{"formula": "Zn4BeSe3Te2", "sg": "Imm2", "case": "Li on the Zn site (site 2 of 4), on 1 of 12 sublattice sites", "xc": "GGA-PBEsol", "energy of substitution [eV]": -0.30}
{"formula": "PbPd3", "sg": "R-3m", "xc": "PBEsol+DMFT", "largest local d moment surviving at long times in the paramagnet [μ_B]": 0.000, "maximum instantaneous local moment of a d shell [μ_B]": 0.663, "quasiparticle mass enhancement factor m*/mb": 1.033}
{"formula": "Ga5N3S3", "sg": "Pmm2", "xc": "r²SCAN", "ρ_calc [g/cm³]": 4.874, "avg. NN distance rNN [angstrom]": 2.053, "length of lattice vector a [angstrom]": 3.375, "unit-cell edge length b [angstrom]": 10.28, "c-axis length [angstrom]": 4.782, "mean S–neighbor distance (2 nearest neighbors) [angstrom]": 2.245}
{"formula": "barite (barium sulfate)", "case": "neutral S monovacancy, 48-atom supercell", "xc": "GW (G0W0 from r2SCAN)", "theoretical electronic gap between occupied and empty levels [eV]": 4.766}
{"formula": "CsRbMn2Br6", "sg": "P-6m2", "xc": "r2SCAN+rVV10", "remark": "not the ground state", "theoretical bandgap [eV]": 2.06}
{"formula": "ScY3O6", "sg": "R-3", "case": "P on the O site (site 2 of 2), on 1 of 24 sublattice sites", "xc": "r2SCAN+rVV10", "total magnetic moment per cell [μ_B]": 1, "maximum local spin moment [μ_B]": 0.516}
{"formula": "MgScZr", "sg": "P4/nmm", "case": "(100) surface, 8.0 Å film", "xc": "HSE06", "DOS near EF (about ±0.2 eV) [states/eV per atom]": 0.916}
{"formula": "Pb3SnMo12", "sg": "Fm-3", "xc": "GGA-PBEsol", "DOS near EF (about ±0.4 eV) [states/eV per atom]": 0.612, "mixing enthalpy with respect to Pm-3n Mo3Sn and Pm-3n Mo3Pb [meV per atom]": -0.393}
{"formula": "Ga2Fe2YC", "sg": "P4/mmm", "xc": "OFR2", "DOS near EF (about ±0.4 eV) [states/eV per atom]": 0.616}
{"formula": "Co2WNb3", "sg": "P4/mmm", "xc": "HSE06", "DOS near EF (about ±0.4 eV) [states/eV per atom]": 0.443, "spin polarisation of the electronic states near the Fermi level [%]": 30.70, "maximum local spin moment [μ_B]": 1.902}
{"formula": "Pt5TiMg4", "sg": "P4/mmm", "xc": "r2SCAN+SOC", "remark": "doubtful: it includes the strain energy of another functional's geometry", "enthalpy of formation [eV atom⁻¹]": -0.89}
{"formula": "NbW2Mo8", "sg": "C2/m", "xc": "PET-OMat-S (machine-learned potential)", "remark": "without LO-TO splitting", "highest-frequency Γ mode without LO–TO splitting [cm^-1]": 252}
{"formula": "In2Co", "case": "film, in (101) orientation,, ca. 8 Å thick, outermost cobalt exchanged for nickel", "xc": "GGA-PBEsol", "theoretical bandgap [eV]": 0.00}
{"formula": "ordered AlP0.5As0.5", "sg": "P1", "case": "neutral P monovacancy (site 3 of 4), 32-atom supercell", "xc": "AM05", "remark": "doubtful: the moment doesn't fit the electron count, so bands are partly filled on this k-mesh", "total magnetic moment per cell [μ_B]": 0.556, "maximum local spin moment [μ_B]": 0.113}
{"formula": "Au2Sb", "sg": "P63/mmc", "case": "(0001) surface, 17.1 Å film", "xc": "TM", "theoretical bandgap [eV]": 0.00}
{"formula": "CuTa2O6 (copper(II) tantalate)", "sg": "Imm2", "case": "(100) surface, film 8.5 angstroms in thickness", "experiment": "bulk CuTa2O6 (phase not stated): band gap = 2.4 eV (approximate)", "xc": "HSE06", "theoretical bandgap [eV]": 2.89}
{"formula": "Mg3InAlO6", "sg": "R3m", "case": "neutral Mg vacancy (site 3 of 3), 33-atom cell", "xc": "WC", "total magnetic moment per cell [μ_B]": 2, "maximum local spin moment [μ_B]": 0.458}
{"formula": "LaYSeS", "sg": "R3m", "xc": "LDA", "DOS near EF (about ±0.4 eV) [states/eV per atom]": 0.480}
{"formula": "TiNb3Hf2C6(100)", "sg": "C2/m", "case": "film 9.5 angstroms in thickness", "xc": "rev-vdW-DF2", "remark": "doubtful", "DOS near EF (about ±0.2 eV) [states/eV per atom]": 0.451}
{"formula": "Pt2LaGe(110)", "sg": "Pnma", "case": "film 7.7 angstroms in thickness", "xc": "vdW-DF3-opt2", "remark": "doubtful: it includes the strain energy of another functional's geometry", "γ_surf [J/m^2]": 1.24}
{"formula": "MgLi2GeTe4", "sg": "I-4", "case": "neutral Li monovacancy (site 2 of 2), 32-atom simulation cell, with respect to the elemental phases", "xc": "r²SCAN", "formation energy [eV]": 2.85}
{"formula": "RuB2 (ruthenium diboride)", "sg": "Pmmn", "experiment": "volume = 8.97 Å³/atom (diffraction)", "xc": "GGA-PBEsol", "average volume per atom [Å3/atom]": 8.9}
{"formula": "Fe2ErB2(100)", "sg": "I4/mmm", "case": "film 7.1 angstroms in thickness", "xc": "GGA-PBEsol", "γ_surf [J/m^2]": 2.68}
{"formula": "Ni8PdPt6", "sg": "C2/m", "xc": "r²SCAN", "DOS near EF (about ±0.4 eV) [states/eV per atom]": 1.031, "spin polarisation of the electronic states near the Fermi level [%]": -62.12, "maximum local spin moment [μ_B]": 0.919}
{"formula": "ScHf3Zr2", "sg": "P-62m", "xc": "r²SCAN", "DOS near EF (about ±0.4 eV) [states/eV per atom]": 0.793}
{"formula": "Ga2Zn3Ag3(010)", "sg": "C2/m", "case": "film 8.5 angstroms in thickness", "xc": "LDA", "E_vac − EF [eV]": 4.12}
{"formula": "TaNbCo3Al3", "sg": "P4mm", "case": "neutral Ta-on-Nb antisite, 32-atom cell", "xc": "PBEsol+DMFT", "largest local d moment surviving at long times in the paramagnet [μ_B]": 0.370, "maximum instantaneous local moment of a d shell [μ_B]": 1.744}
{"formula": "Cr3Si-type Nb3Si", "case": "As on the Si site, on 1 of 8 sublattice sites", "xc": "r2SCAN+SOC", "DOS near EF (about ±0.4 eV) [states/eV per atom]": 0.988}
{"formula": "Li2TeF6", "sg": "P-31m", "xc": "r²SCAN", "remark": "without LO-TO splitting", "highest-frequency Γ mode without LO–TO splitting [cm^-1]": 522}
{"formula": "Ti2O3 (titanium sesquioxide)", "sg": "Immm", "case": "N on the O site (site 1 of 2), on 1 of 27 sublattice sites", "xc": "LDA", "remark": "doubtful: it includes the strain energy of another functional's geometry", "energy of substitution [eV]": 1.93}
{"formula": "W2TaS6", "sg": "Cm", "case": "ultrathin sheet, 2 layers thick", "xc": "rVV10", "cleaving energy [J/m^2]": 0.51}
{"formula": "Pd2Au3In", "sg": "Fddd", "case": "neutral Au interstitial, 36-atom cell, from the pure elements", "xc": "GAM", "remark": "doubtful: it includes the strain energy of another functional's geometry", "formation energy [eV]": 6.28}